We ran PBE on a neutral N vacancy defect in TaNbN2 (No. 187) (36-atom simulation cell) and found that its average outward breathing displacement of the defect's nearest neighbours is 0.011 Å and its largest displacement of a host atom is 0.014 Å.
When Ga substituting for Ge in PtPdGeSi (No. 31) (doped with 12.5% gallium) is calculated with r2SCAN, the lattice parameter along the a axis is 3.563 Å, the b-axis length is 5.734 Å, the lattice parameter c is 6.108 Å, the mean distance between the dopant and its 8 nearest neighbours is 2.676 Å and the atomic volume change ΔΩ/Ω0 is -0.286 %.
When Y substituting for Zr in ZrTiC2 (R-3m) (1 in 7) is calculated with PBE, the lattice parameter along the a axis is 3.227 Å, the lattice parameter c is 15.72 Å, the mean distance between the dopant and its 6 nearest neighbours is 2.391 Å and the atomic volume change ΔΩ/Ω0 is 1.464 %.
We ran PBE on YPt2Si2 (P4/nmm) and found that its lattice parameter along the a axis is 4.204 Å, its lattice parameter c is 9.886 Å, its density is 10.17 g/cm^3, its avg. NN distance rNN is 2.582 Å and its min. internuclear distance is 2.394 Å.
We ran MACE-MPA-0+D3(BJ) (machine-learned potential) on Cd2Bi2O4BrCl (No. 6) and found that its bulk modulus is 50 GPa.
We ran PBE+rVV10L on a sheet of BiSbTe3 (No. 160) (1 monolayer) and found that its electron affinity is 4.42 eV.
We ran LDA on Ga substituting for Si (site 3 of 10) in Ge2Si5 (No. 160) (substituted fraction x = 1/30) (remark: doubtful: it includes the strain energy of another functional's geometry) and found that its energy of substitution is 0.50 eV.
When t-ZrO2 is calculated with PBEsol, the calculated band gap is 4.00 eV. As measured, it has a band gap of 5.8 eV (tetragonal).
We ran PBEsol on Cu substituting for Ir in Ir2AlSi2 (No. 164) (doped with 8.33% copper) and found that its DOS near EF (about ±0.4 eV) is 0.178 states/eV per atom.
We ran HSE06 on a (110) film of InAs (about 11 Å thick) and found that its VBM depth below vacuum is 5.24 eV.
When a (100) slab of Si5CGe4 (No. 44) (7.5 Å thick) is calculated with LDA (remark: doubtful: it includes the strain energy of another functional's geometry), the surface energy γ is 1.22 J m⁻².
We ran PBEsol on O substituting for B in LuNi2B2C (No. 139) (substituted fraction x = 1/10) and found that its DOS near EF (about ±0.4 eV) is 0.360 states/eV per atom.
When Bi5Sb3 (No. 160) is calculated with r2SCAN, the lattice parameter along the a axis is 8.934 Å and the lattice parameter c is 12.16 Å.
When Cl substituting for P in MoP (No. 156) (substituted fraction x = 1/18) is calculated with r2SCAN, the lattice parameter along the a axis is 3.239 Å, the lattice parameter c is 3.188 Å, the mean distance between the dopant and its 6 nearest neighbours is 2.503 Å and the atomic volume change ΔΩ/Ω0 is 0.376 %.
When a (11-20) slab of GaAlPSb (No. 160) (4.1 Å thick) is calculated with PBEsol, the VBM depth below vacuum is 4.90 eV.
We ran PBE on alpha-quartz GeO2 and found that its lattice parameter along the a axis is 5.089 Å, its lattice parameter c is 5.766 Å, its density is 4.030 g/cm^3, its avg. NN distance rNN is 1.766 Å and its min. internuclear distance is 1.766 Å. As measured, GeO2 (P3221) has a = 4.972, c = 5.648 Å (quartz type) and a density of 4.28 g/cm³ (hexagonal quartz-like).
When a (001) slab of TiPt8 (No. 139) (7.9 Å thick) is calculated with r2SCAN, the workfunction is 5.28 eV.
When CuGaTe2 (No. 166) is calculated with PBE, the DOS near EF (about ±0.2 eV) is 0.611 states/eV per atom and the average band velocity magnitude at EF is 6.938 10⁵ m/s.
We ran PBE on the (110) surface of YPbPSe (P4/mmm) (5.9 Å film) and found that its avg. NN distance rNN is 2.804 Å, its slab thickness between the outermost nuclei is 3.248 Å and its min. internuclear distance is 2.640 Å.
We ran MACE-MPA-0 (machine-learned potential) on the (11-20) surface of In2BAs3 (P3m1) (8.0 Å film) and found that its surface energy γ is 0.11 J m⁻².
We ran LDA on MnP (No. 62) and found that its calculated band gap is 0.00 eV. Experimentally, it has a band gap of 0 eV (a metal, no gap).
We ran LDA+SOC on a sheet of SnSSe (No. 186) (3-layer-thick film) (remark: doubtful) and found that its electron affinity is 6.18 eV.
When a (11-20) slab of Mg4CdS5 (No. 160) (4.1 Å thick) is calculated with PBE, the VBM depth below vacuum is 6.55 eV.
We ran PBEsol on a (010) slab of SnSiO4 (No. 65) (6.4 Å thick) and found that its avg. NN distance rNN is 1.850 Å, its slab thickness between the outermost nuclei is 5.811 Å and its min. internuclear distance is 1.736 Å.